How well do first-principles methods describe NaC2N3 (P21/c)?

Volume
- experiment: 12.49 Å³/atom (295 K, diffraction)
- calculated, r2SCAN meta-GGA: 12.42 Å³/atom